crystal & symmetry & system & observed & theory & remark & result \\
\hline
SrMg2Au2Al2 & No. 166 & - & - & PET-OMat-S (machine-learned potential) & - & G_Hill 24.60 GPa; E_VRH 63.54 GPa; stiffness matrix element C11 112.6 GPa; stiffness matrix element C12 50.64 GPa; stiffness matrix element C13 25.69 GPa; stiffness matrix element C33 60.43 GPa \\
ScInAl2N4 & No. 123 & - & - & PBEsol & - & G_Hill 151.0 GPa; E_VRH 368.4 GPa; stiffness matrix element C11 363.7 GPa; stiffness matrix element C12 145.1 GPa; stiffness matrix element C13 145.0 GPa \\
C12H14N4O6Cd & No. 2 & - & - & rVV10 & - & G_Hill 7.17 GPa; E_VRH 18.79 GPa; ν (Hill average) 0.311 \\
Mn7Ga2O6 & No. 12 & - & - & PET-OMat-S (machine-learned potential) & - & G_Hill 20.29 GPa; E_VRH 53.98 GPa; ν (Hill average) 0.330; longitudinal sound velocity vl (polycrystalline) 4.165 km/s; transverse acoustic velocity vT in polycrystalline form 2.098 km/s; θD^el 284.7 K \\
ZrPd3 & No. 221 & using the YPd3 cell parameters & - & r2SCAN & doubtful: differences from other cells or methods may come from unequal k-meshes, smearings or other settings & G_Hill 61.56 GPa; E_VRH 159.3 GPa; stiffness matrix element C11 197.5 GPa; stiffness matrix element C12 94.76 GPa; stiffness matrix element C44 69.46 GPa \\
LiZrPtIn & No. 129 & - & - & MACE-MPA-0 (machine-learned potential) & - & G_Hill 34.08 GPa; E_VRH 90.88 GPa; stiffness matrix element C11 159.9 GPa; stiffness matrix element C12 32.31 GPa; stiffness matrix element C13 73.60 GPa; stiffness matrix element C33 142.3 GPa \\
CuNiSn8 & No. 21 & - & - & PET-OMat-S (machine-learned potential) & - & G_Hill 17.35 GPa; E_VRH 45.87 GPa; ν (Hill average) 0.322; longitudinal sound velocity vl (polycrystalline) 2.995 km/s; transverse acoustic velocity vT in polycrystalline form 1.534 km/s; θD^el 177.0 K \\
Sc2Hf2Pd9Pt3 & Cm & - & - & PET-OMat-S (machine-learned potential) & - & G_Hill 76.98 GPa; E_VRH 200.8 GPa; energy per atom referenced to the I4/mmm atomic arrangement 0.435 meV atom⁻¹; ν (Hill average) 0.304; longitudinal sound velocity vl (polycrystalline) 4.617 km/s; transverse acoustic velocity vT in polycrystalline form 2.450 km/s \\
Cd5HgSTe5 & No. 25 & - & - & Stillinger-Weber (force field) & - & G_Hill 20.83 GPa; E_VRH 54.17 GPa; ν (Hill average) 0.300; longitudinal sound velocity vl (polycrystalline) 3.447 km/s; transverse acoustic velocity vT in polycrystalline form 1.842 km/s; θD^el 192.4 K \\
FePd4Mn4 & C2/m & - & - & PET-OMat-S (machine-learned potential) & not the ground state & G_Hill 43.39 GPa; E_VRH 115.6 GPa; ν (Hill average) 0.332; longitudinal sound velocity vl (polycrystalline) 4.434 km/s; transverse acoustic velocity vT in polycrystalline form 2.223 km/s; θD^el 302.8 K \\
CsErTe2 & No. 166 & - & - & MACE-MPA-0 (machine-learned potential) & - & G_Hill 15.23 GPa; E_VRH 38.11 GPa; stiffness matrix element C11 47.69 GPa; stiffness matrix element C12 11.73 GPa; stiffness matrix element C13 15.16 GPa; stiffness matrix element C33 51.02 GPa \\
cassiterite (tin dioxide) & - & - & shear modulus 101.8 GPa (single crystal, average of measured elastic constants), Young's modulus 263 GPa (298 K), C11 262 GPa (single crystal, ultrasonic pulse superposition), C12 177.2 GPa (single crystal), C13 155.5 GPa (cassiterite (rutile structure), 298 K), C33 449.6 GPa (cassiterite (rutile structure), 298 K) & MACE-MPA-0 (machine-learned potential) & - & G_Hill 84.54 GPa; E_VRH 218.2 GPa; stiffness matrix element C11 218.8 GPa; stiffness matrix element C12 139.3 GPa; stiffness matrix element C13 130.1 GPa; stiffness matrix element C33 355.1 GPa \\
Sc4AgNi2Cd & R-3m & on the lattice of Sc4AgNi2Zn & - & PET-OMat-S (machine-learned potential) & - & G_Hill 25.13 GPa; E_VRH 69.78 GPa; stiffness matrix element C11 143.8 GPa; stiffness matrix element C12 88.32 GPa; stiffness matrix element C13 80.55 GPa; stiffness matrix element C33 150.0 GPa \\
SrLa2NbO6 & No. 148 & - & - & SevenNet-l3i5 (machine-learned potential) & - & G_Hill 33.08 GPa; E_VRH 86.95 GPa; stiffness matrix element C11 168.2 GPa; stiffness matrix element C12 81.34 GPa; stiffness matrix element C13 48.81 GPa; stiffness matrix element C33 78.70 GPa \\
ZrTiCo2 & P42/mmc & - & - & EAM (force field) & - & G_Hill 39.90 GPa; E_VRH 108.7 GPa; highest phonon frequency at q = 0 for the cell used in the calculation 292.5 1/cm; energy per atom referenced to the Fm-3m atomic arrangement 9.642 meV atom⁻¹; ν (Hill average) 0.362; longitudinal sound velocity vl (polycrystalline) 5.109 km/s \\
Zn2Sn2AsP2Sb & P1 & - & - & PET-MAD-S 1.6 (machine-learned potential) & - & G_Hill 33.31 GPa; E_VRH 84.03 GPa; ν (Hill average) 0.261; longitudinal sound velocity vl (polycrystalline) 4.475 km/s; transverse acoustic velocity vT in polycrystalline form 2.543 km/s; θD^el 286.9 K \\
Al3BN2P2 & P3m1 & - & - & SevenNet-l3i5 (machine-learned potential) & - & G_Hill 47.83 GPa; E_VRH 127.8 GPa; stiffness matrix element C11 189.4 GPa; stiffness matrix element C12 90.91 GPa; stiffness matrix element C13 89.75 GPa; stiffness matrix element C33 254.8 GPa \\
VW5Sn2 & No. 115 & - & - & MACE-MPA-0 (machine-learned potential) & - & G_Hill 100.2 GPa; E_VRH 268.8 GPa; stiffness matrix element C11 505.2 GPa; stiffness matrix element C12 181.7 GPa; stiffness matrix element C13 169.7 GPa; stiffness matrix element C33 479.5 GPa \\
Mn2Hg5Ga & No. 55 & - & - & PBEsol & not the ground state & G_Hill 14.09 GPa; E_VRH 39.24 GPa; ν (Hill average) 0.392; longitudinal sound velocity vl (polycrystalline) 2.518 km/s; transverse acoustic velocity vT in polycrystalline form 1.060 km/s; θD^el 132.4 K \\
CdAlPTe & R3m & - & - & SevenNet-l3i5 (machine-learned potential) & - & G_Hill 21.08 GPa; E_VRH 56.05 GPa; stiffness matrix element C11 83.18 GPa; stiffness matrix element C12 37.06 GPa; stiffness matrix element C13 37.24 GPa; stiffness matrix element C33 105.7 GPa \\
BaSnS3 & No. 221 & pressure: 12 GPa & - & SevenNet-0 (machine-learned potential) & - & G_Hill 45.26 GPa; E_VRH 120.0 GPa; stiffness matrix element C11 225.7 GPa; stiffness matrix element C12 59.98 GPa; stiffness matrix element C44 29.47 GPa; ν (Hill average) 0.326 \\
TaRuNiSi3 & R3m & - & - & PET-OMat-S (machine-learned potential) & - & G_Hill 54.55 GPa; E_VRH 147.9 GPa; stiffness matrix element C11 230.8 GPa; stiffness matrix element C12 133.5 GPa; stiffness matrix element C13 131.8 GPa; stiffness matrix element C33 287.5 GPa \\
NiZnC6N6 & No. 225 & - & - & MACE-MPA-0 (machine-learned potential) & - & G_Hill 12.77 GPa; E_VRH 35.79 GPa; stiffness matrix element C11 99.16 GPa; stiffness matrix element C12 40.77 GPa; stiffness matrix element C44 6.79 GPa; ν (Hill average) 0.401 \\
Mo2Co3Al & P63/mmc & - & - & EAM (force field) & - & G_Hill 45.86 GPa; E_VRH 125.6 GPa; relative total energy (Cmmm phase taken as zero) -4.59 meV atom⁻¹; ν (Hill average) 0.369; longitudinal sound velocity vl (polycrystalline) 5.295 km/s; transverse acoustic velocity vT in polycrystalline form 2.410 km/s \\